Calculated properties

C54 Al₂Ru, -0.5% biaxial strain in the (100) plane / DFT (r2SCAN) / a 4.718 angstrom / unit cell dimension b 7.940 angstrom / lattice parameter c 8.739 angstrom / density 6.291 g/cm3 / avg. NN distance r_NN 2.560 angstrom / shortest Al–neighbor distance in the first coordination shell 2.560 angstrom [observed: Al2Ru (orthorhombic TiSi2 type, Fddd): a = 8.011, b = 4.716, c = 8.788 Å (ceramic, powder XRD, on the paper's own axes); unstrained Al2Ru (Fddd): density = 6.206 g/cm³ (X-ray)]
CdLaMg₂P₃ (P6₃/mmc) / r2SCAN+SOC / hole effective mass (harmonic mean over directions) 0.304 mₑ
SnSrK₂S₄ (I4̄2m) / hybrid DFT (HSE06) / computed band gap 3.47 eV
Ru₂O₅ (C2/m) / TM / volume per atom 12.7 Å3/atom
AgCaGeSi₂ (I4mm) / DFT (PBEsol) / E_form -0.20 eV atom⁻¹
CaY2SnO6 (R3), +3% biaxial strain in the (10-10) plane / MACE-MPA-0 (machine-learned potential) / energy relative to the unstrained structure 14.91 meV per atom / direction-averaged in-plane stress σ_ip (positive for tension) 5.448 GPa
MgZn2S3 (I-4m2), at 3 GPa / PET-OMat-S (machine-learned potential) / volume per atom 20.3 Å3/atom
Sn₂InAu (P4mm) / hybrid DFT (HSE06) (remark: doubtful: it relaxed to a cell whose proportions differ from the given one's by over 8%) / softest optical mode frequency at q = 0 (negative if unstable) 13.50 cm^-1
VReAs (P4/nmm) / DFT (r2SCAN) / a 3.944 angstrom / density 11.11 g/cm3 / avg. NN distance r_NN 2.534 angstrom / avg. distance from Re to its 9 NNs 2.648 angstrom
NiPt₂CoFe₂ (P4mm) / DFT (r2SCAN) / volume per atom 12.9 Å3/atom
LaY2ZrO (P4/mmm) / DFT (r2SCAN) / bulk resistivity at room temperature 61.7 μΩ cm
Cs₂AsBr₅ (I4mm) / DFT (PBEsol) / hole effective mass (harmonic mean over directions) 1.917 mₑ / arithmetic mean of the Voigt and Reuss shear moduli 5.65 GPa / polycrystalline Young's modulus (Hill) 14.26 GPa / elastic modulus C11 15.38 GPa / elastic modulus C12 5.52 GPa / elastic modulus C13 8.12 GPa
ZnSnS2 (C2/m) / DFT (r2SCAN) / average nearest-neighbor distance at the 6-coordinate Zn site 2.659 angstrom
Pt₃Co (I4/mmm) / DFT (PBEsol) / elastic modulus C12 230.3 GPa / elastic modulus C13 211.7 GPa / elastic modulus C33 364.5 GPa / elastic modulus C44 129.5 GPa / largest local spin magnetic moment μ_spin 1.925 Bohr magnetons / VRH Poisson's ratio 0.328 [observed: Pt3Co (L1_2 ordered, Pm-3m): ordered moment = 1.64 μB (for Co, bulk, chemically ordered, polarized neutron scattering)]
BiPtS (P2₁3) / DFT (LDA) / volume per atom 20.2 Å3/atom
Cd₂RhMg₃ (P4/mmm) / DFT (PBEsol) / DOS within ~0.2 eV of E_F 0.313 states/eV per atom
Ga₂PtS₄ (C2/m) / BEEF-vdW / volume per atom 22.2 Å3/atom
Ta5Fe (P4/mmm) / HSEsol / B_0 197 GPa
BeZnSe2 (P-4m2) / DFT (PBEsol) / density 4.932 g/cm3 / avg. NN distance r_NN 2.296 angstrom / avg. distance from Zn to its 4 NNs 2.416 angstrom / avg. distance from Be to its 4 NNs 2.256 angstrom
Pt₃Ru (Pmmm), on the lattice of RuIr3 / rSCAN (remark: doubtful) / mean carrier speed at the Fermi energy 3.722 10⁵ m/s
SnIn₃Ge₂Sb₃ (R3) / DFT (r2SCAN) / density 6.619 g/cm3 / avg. NN distance r_NN 2.878 angstrom / a 7.208 angstrom / lattice parameter c 16.29 angstrom / avg. distance from Sn to its 6 NNs 3.030 angstrom / avg. distance from Ge to its 6 NNs 2.900 angstrom
Sr4Ir4TlCdSi2 (I4mm) / DFT (r2SCAN) / density 8.459 g/cm3 / avg. NN distance r_NN 2.711 angstrom / a 6.169 angstrom / lattice parameter c 15.40 angstrom / average nearest-neighbor distance at the 4-coordinate Tl site 2.789 angstrom
Au₆PdCd (I4/mmm) / DFT (PBEsol) / E_form -0.13 eV atom⁻¹
niobium(IV) oxide (Pa3̄) / DFT (r2SCAN) / DOS within ~0.4 eV of E_F 0.800 states/eV per atom
niobium trialuminide (Pm3̄m) / HISS+SOC (remark: without LO-TO splitting) / highest phonon wavenumber at q = 0 (without LO–TO splitting) 358 cm^-1
BiGaS3 (P21/m) / PET-OMAD-S (machine-learned potential) / volume per atom 25.2 Å3/atom
Zr₂Lu₃YP₆ (Amm2), +1.5% biaxial strain in the (010) plane, other dimensions held / PET-OMAD-S (machine-learned potential) / energy relative to the unstrained structure 6.760 meV per atom / direction-averaged in-plane stress σ_ip (positive for tension) 3.565 GPa
magnesium carbodiimide (R3̄m), +1.5% biaxial strain in the (0001) plane / DFT (PBEsol) / energy relative to the unstrained structure 2.304 meV per atom / direction-averaged in-plane stress σ_ip (positive for tension) 2.440 GPa
Cu2HgPbS4 (I-42m), +2% biaxial strain in the (001) plane / mBEEF / DOS within ~0.2 eV of E_F 0.226 states/eV per atom / energy relative to the unstrained structure 2.383 meV per atom / direction-averaged in-plane stress σ_ip (positive for tension) 1.109 GPa
Sc4O4IBr3 (Cm) / r2SCAN+D3(BJ) / avg. distance from I to its 2 NNs 2.878 angstrom / avg. distance from Br to its 2 NNs 2.936 angstrom
ZrGe₅O₃ (P31m) / DFT (r2SCAN) (remark: without LO-TO splitting) / highest phonon wavenumber at q = 0 (without LO–TO splitting) 528 cm^-1
AgCuHf₂ (Cmm2) / DFT (LDA) / DOS within ~0.4 eV of E_F 0.520 states/eV per atom